Simulation summary

At the DD-RSH-CAM level, N substituting for O (site 3 of 6) in CsAuI4O12 in C2 (2.78% N) shows a calculated largest energy gap near the Fermi level of 5.029 eV, a calculated E_LUMO − E_HOMO of 5.029 eV, a total spin moment per cell of 1 Bohr magnetons and a largest single-site spin moment (m_max) of 0.693 Bohr magnetons. Experimentally, undoped CsAuI4O12 (C2) has a band gap of 2.6 eV. At the vdW-DF-cx level, a (100) film of Bi₃Pd₂Sr₂ (about 11 Å thick (on the ordered crystal's own axes)) shows an electronic density of states near the Fermi level (within about 0.2 eV) of 0.322 states/eV per atom. According to DFT (PBEsol), Si replacing Ge (SiGe) (12-fold site) in Ge₃La in R3̄m, no. 166 (2.78% Si) (remark: doubtful) has an electronic density of states near the Fermi level (within about 0.4 eV) of 0.484 states/eV per atom. At the HISS level, Br₅CsMgRb₂(1 0 0) in Immm, no. 71 (10.5 Å film) shows a calculated E_gap of 4.97 eV. According to r²SCAN-L, NbRu₆Ti₅ in Immm, no. 71 (remark: doubtful: it includes the strain energy of another functional's geometry) has a formation energy per atom of -0.69 eV per atom. According to DD-RSH-CAM, AuP₅Sr₈ in I4̄, no. 82 has a calculated largest energy gap near the Fermi level of 1.865 eV and a calculated E_LUMO − E_HOMO of 1.865 eV. At the DFT (PBEsol) level, the (100) surface of Y3Sc2InN6 in C2/m (10.0 Å film) shows a surface energy of 2.42 J m⁻². At the r2SCAN meta-GGA level, B₂NbNi(0 0 1) in Pnma, no. 62 (8.1 Å film) shows an electronic density of states near the Fermi level (within about 0.2 eV) of 0.574 states/eV per atom.